Formula; Space group; Theory; Volume [Å³ per atom]; expt.
C₄H₁₂Br₆O₄Ta₂; P-1; rVV10; 15; volume 14.38 Å³/atom (100 K, diffraction)